Simulation summary

SrCuV2F11 (space group I4/m) by PBE+U → net magnetization 0.13 μB per atom
GeH3BCl5PSi (space group P21/m), P = 1 GPa by HSE06+D3(BJ) (remark: doubtful) → hole eff. mass (directional harmonic avg.) 1.750 m₀
PtP (space group R-3m), (0001) in-plane biaxial strain of -4.5% by HSE12 → mean density of states in a window of roughly ±0.2 eV centred on EF 0.361 states/eV per atom, mean carrier speed at the Fermi energy 8.606 10⁵ m/s
Ir7Pd2 (space group P-62m) by GGA-PBEsol → compression modulus 329 GPa
CdBe4S2Se3 (space group Imm2) by r²SCAN0 → theoretical direct band gap 4.155 eV
Ni3Cu2Al (space group C2/m) by GGA-PBEsol → lowest optical phonon frequency at Γ (imaginary shown as negative) 137.8 cm⁻¹
BeCu2SnTe4 (space group I-4) by HLE16 → hole eff. mass (directional harmonic avg.) 0.243 m₀
In2AlN2As (space group P3m1) by r²SCAN (remark: doubtful) → R(589 nm) 41.51 %, index of refraction n for 589 nm light 2.226, index of refraction n for 193 nm light 1.329
K4AuI2Cl (space group P-1) by GGA-PBEsol → effective mass of electrons 0.61 m₀
AsFCl2 (space group Cm) by optB88-vdW → effective mass of electrons 0.97 m₀
TiRu4Ge3 (space group I4/mmm) by PET-OMat-S (machine-learned potential) → average volume per atom 14.0 A^3/atom
NbRu3 (space group P63/mmc) by GGA-PBEsol → average volume per atom 14.3 A^3/atom
AuSbO2 (space group R-3m), -3% biaxial strain in the (0001) plane by GGA-PBEsol → average volume per atom 16.5 A^3/atom
TiNb2WCo2 (space group I4mm), (001) in-plane biaxial strain of -1.5% by r²SCAN → perpendicular strain ε⊥ along the (001) normal 1.329 %
Ti6O (space group P-31c), (10-10) in-plane biaxial strain of +3.6% by SevenNet-0 (machine-learned potential) → strain-induced change in total energy 18.61 meV atom⁻¹, mean in-plane stress (negative in compression) 5.498 GPa
NiCu6Zn (space group P4/mmm), (001) in-plane biaxial strain of +0.75% by r²SCAN → mean density of states in a window of roughly ±0.2 eV centred on EF 0.339 states/eV per atom, strain-induced change in total energy 0.206 meV atom⁻¹, mean in-plane stress (negative in compression) 0.765 GPa
PtV2S6 (space group C2/m), -1% uniaxial strain along [010] by rVV10 → mean density of states in a window of roughly ±0.2 eV centred on EF 0.191 states/eV per atom, strain-induced change in total energy 0.797 meV atom⁻¹, stress along the uniaxial loading direction (positive for tension) -1.481 GPa
Sc2BiSbO8 (space group Cmmm) by r²SCAN → compression modulus 179 GPa
C2HgN2Te2 (space group C2/m) by r²SCAN+D4 → effective mass of electrons 0.56 m₀
Mn6Al2O (space group P-3m1) by HSE → net magnetization 2.57 μB per atom
Fe5GaAl4 (space group P4/mmm) by GGA-PBEsol → length of lattice vector a 2.849 angstrom, length of lattice vector c 14.22 angstrom, ρ 6.571 g/cm³, mean nearest-neighbour distance 2.461 angstrom
Pt2Al3 (space group P63/mmc) by PET-OMat-S (machine-learned potential) → ΔHf -0.85 eV atom⁻¹; vs measured: Pt2Al3 (P-3m1): formation enthalpy -475 kJ/mol (quoted from the de Boer and Pretorius compilations)
Ag9Cu (space group C2/m), +2% uniaxial strain along [001] by GFN1-xTB (tight binding) → strain-induced change in total energy 0.720 meV atom⁻¹, stress along the uniaxial loading direction (positive for tension) 0.813 GPa
Rb2TiBr4I2 (space group C2/m) by PET-OMat-S (machine-learned potential) → lowest optical phonon frequency at Γ (imaginary shown as negative) 11.99 cm⁻¹